Calculated properties

CdGe4Te5 (I4/m, no. 87) (temperature: 600) was studied in PET-OMat, anharmonic (SCPH), on a structure that the potential relaxed and DFT didn't, where its lowest static frequency in the superlattice at 600 K by SCPH in a learned potential equals -26 cm⁻¹, its static frequency of the softest mode that doubles the cell at 600 K by SCPH in a learned potential equals 23 cm⁻¹, its static frequency of the lowest optical mode at Γ at 600 K by SCPH in a learned potential equals -26 cm⁻¹, its static frequency of the lowest optical mode at Γ, if it's polar, at 600 K by SCPH in a learned potential equals -26 cm⁻¹, its anharmonicity σ at 600 K by SCPH in a learned potential equals 0.64 and its volume at 600 K by SCPH in a learned potential equals 28.93 Å³ per atom. Experimentally, IrF3 (R-3c) has a formation enthalpy of -1013 kJ/mol for Ir2F6 (0 K). iridium trifluoride (R-3c, no. 167) was studied in r2SCAN meta-GGA, where its energy of formation equals -1.51 eV per atom.